Calculated properties

LuYN<sub>2</sub> (space group P-3m1), at 16 GPa by optB88-vdW => atomic volume 13.0 Å3/atom
TaCsI<sub>6</sub> (space group C2/m) by DFT-PBEsol => atomic volume 44.9 Å3/atom
Hf5Os4Co (space group P4/mmm) by DFT-r2SCAN => atomic volume 16.7 Å3/atom
ZrSiS (space group P4/nmm), -2% biaxial strain in the (110) plane by PET-OMat-S+D3(BJ) (machine-learned potential) => atomic volume 16.0 Å3/atom [experiment: unstrained ZrSiS (P4/nmm): volume 16.86 Å³/atom (diffraction)]
AlAgMg<sub>2</sub>Te<sub>4</sub> (space group I-42m), -1% biaxial strain in the (100) plane by DFT-PBEsol => atomic volume 31.4 Å3/atom
ZrVMo2N4 (space group P2/m), P2/m order with 67% unlike pairs by DFT-r2SCAN => atomic volume 10.2 Å3/atom
β-VAg<sub>3</sub>O<sub>4</sub> by PET-OMat-S (machine-learned potential) => atomic volume 15.9 Å3/atom [experiment: VAg3O4 (C2/c): volume 14.55 Å³/atom (153 K, diffraction)]
Ru<sub>2</sub>LaSi (space group Cmcm) by DFT-r2SCAN => atomic volume 19.0 Å3/atom